Calculated properties

BiNaO2 in No. 99 | PBE+D3(BJ) | volume: 15 Å³/atom [lab value: BiNaO2 (C2/c): volume = 15.60 Å³/atom (diffraction)]
TlGaBi2 in P4/mmm | PBE+SOC | density of states within about 0.2 eV of the Fermi level: 0.516 states/eV per atom
AgRbF3 in No. 221 | r2SCAN | lowest optical phonon at the zone centre (negative if imaginary): 78.24 cm⁻¹
WS2 in No. 194 | PBE+D3(BJ) (remark: without LO-TO splitting) | highest zone-center phonon: 438 cm-1 [lab value: highest zone-centre phonon = 438.3 cm⁻¹ (powder, 300 K, infrared reflectance)]
AlB3N4 in No. 38 | LDA | calculated smallest direct gap: 2.597 eV
Al2CuAg in No. 10, +2.4% biaxial strain in the (001) plane | PBE | longest distance from Cu to its first shell of neighbours: 2.969 Å | strain normal to the (001) plane: -2.683 %
ordered Cd0.6Zn0.4Se in No. 160, +0.5% biaxial strain in the (11-20) plane | PBEsol | electron effective mass: 0.06 m_e
Mo3NbC2N2 in No. 156 | PBEsol | volume: 10 Å³/atom
ordered IrGe0.125Si0.875 in No. 146 | SevenNet-l3i5 (machine-learned potential) | shear modulus (Hill average): 35.15 GPa | Young's modulus (Hill average): 100.6 GPa | elastic constant C11: 299.1 GPa | elastic constant C12: 228.8 GPa | elastic constant C13: 208.1 GPa | elastic constant C33: 287.5 GPa
CdCsI2Br in No. 47, +2.4% uniaxial strain along [010], other dimensions held | PBEsol (remark: without LO-TO splitting) | highest zone-center phonon: 130 cm-1
LiKTe in No. 129, +3% biaxial strain in the (001) plane, other dimensions held | PBEsol | electron effective mass: 0.24 m_e
InGaS2, sheet, -1% biaxial strain in its plane | optB86b-vdW | energy relative to the unstrained cell: 1.975 meV/atom | mean in-plane stress, positive in tension: -0.945 N/m